Formula; Symmetry; Functional; Result; experiment
LiAcBi; P4/nmm; r2SCAN+rVV10; cell volume per atom 30 Å³ per atom; -
Cu2Sb-type manganese aluminum germanide; -; r2SCAN+DMFT at 600 K with a fixed double counting; "visible light transmittance of a 10 nm metal film (DMFT) 26 %; theoretical paramagnetic-state gap in the dynamical mean-field theory calculation of optical properties 0.0 eV; DMFT optical conductivity integrated up to 0.5 eV, normalized to the band-structure value 59 %; absorption coefficient at a wavelength of 5000 nm from dynamical mean-field theory 16.1 per μm; DMFT reflectance at 5000 nm 73 %; α_sol (flat surface, DMFT) 50.4 %"; band gap 0 eV (metallic, no gap)
Mn2Fe3Al3; Immm; r2SCAN meta-GGA; "largest atom-resolved magnetic moment 3.38 Bohr magnetons; μ_0M_s 0.00 T; absolute spin polarisation at the Fermi level 0.00 %; ferromagnetic stabilization energy relative to the lowest competing magnetic order -27 meV per magnetic atom"; -
βII-lithium orthovanadate; -; r2SCAN meta-GGA; "calculated density 2.69 g/cm³; energy relative to competing phases -154 meV/atom; atomization energy per atom 5.15 eV per atom"; -